crystal  space group  case  theory  result  experiment
Be$_3$WN$_4$  No. 121  -  r²SCAN+rVV10  net magnetic moment μ 0.00 μB per atom  -
(110) Y$_4$Pd$_3$ surface  No. 220  -  r2SCAN  surface energy 1.13 J/m2  -
Ru$_5$Al$_8$  No. 139  -  r2SCAN  net magnetic moment μ 0.00 μB per atom  -
TaNiB$_2$  No. 141  -  r2SCAN  heat of formation -0.64 eV/atom  -
LiBSe2  P-4m2  -  r²SCAN+rVV10  cell volume per atom 17.5 Å3/atom  -
Ba$_3$SrGa$_2$Sb$_2$O$_{12}$  No. 224  K substituting for Ba  r²SCAN, against HSE06's band edges  acceptor transition level of the dopant relative to the valence-band maximum 0.50 eV; deepest defect transition level, from the nearer of the VBM and CBM 0.50 eV  -
IrSbI  No. 164  ion: I, by: vacancy, directions: 1  r²SCAN+rVV10 (on a learned potential's structures, which DFT didn't relax again where its forces were small, with any size correction from that potential's own relaxations)  I vacancy migration barrier along the lowest-energy path 1.37 eV  -
PbGd$_8$O$_{13}$  No. 11  -  r2SCAN  maximum local moment m$_{max}$ 6.84 μ_B; spontaneous magnetization 0.00 T; energetic preference for ferromagnetism over the lowest-lying alternative ordering -4.2 meV per magnetic atom  -
Ta$_2$CN  No. 123  -  r2SCAN  ρ 14.84 g/cm^3; E$_{compound}$ − E$_{competing}$ phases 177 meV/atom; crystal binding energy relative to isolated atoms 7.89 eV/atom; DOS at E$_F$ 0.36 per eV per atom  -
Ba$_3$Ga$_2$WO$_9$  No. 164  -  r2SCAN  net magnetic moment μ 0.00 μB per atom  -
CrB2  I41/amd  -  r2SCAN  B$_0$ 260 GPa  CrB2 (P6/mmm): bulk modulus 228 GPa
Mn3AlB4  Pmmm  -  r2SCAN  maximum local moment m$_{max}$ 2.58 μ_B; spontaneous magnetization 0.00 T; abs((N_↑ − N_↓)/(N_↑ + N_↓)) at E$_F$ 0.00 %; energetic preference for ferromagnetism over the lowest-lying alternative ordering -166.7 meV per magnetic atom  -
MgSeO4  Cmcm  -  r2SCAN  ρ 3.83 g/cm^3; E$_{compound}$ − E$_{competing}$ phases -70 meV/atom; crystal binding energy relative to isolated atoms 4.17 eV/atom  -
CuGa$_3$P$_2$Se$_2$  No. 115  -  HSE06  heat of formation -0.57 eV/atom  -
monoclinic calcium pyroniobate  -  -  r2SCAN  net magnetic moment μ 0.00 μB per atom  -
KCuPtS$_3$  No. 63  -  HSE06  cell volume per atom 20.5 Å3/atom  -